With DFT (r2SCAN), we obtain for BaTiO3 (space group C2/c, #15) a volume of 18 Å³/atom. Experimentally, BaTiO3 (R3m) has a volume of 12.85 Å³/atom (diffraction).
With rev-vdW-DF2, we obtain for ordered GaSe0.125S0.875 (space group Cm, #8) a volume of 22 Å³/atom.
Calculations on Ti6IrNi (space group Pm-3) with MACE-MPA-0 (machine-learned potential) yield a volume of 15 Å³/atom.
Calculations on MgTa2Se3S (space group Pmn2_1, #31) with PET-MAD-S 1.6+D3(BJ) (machine-learned potential) yield a volume of 20 Å³/atom.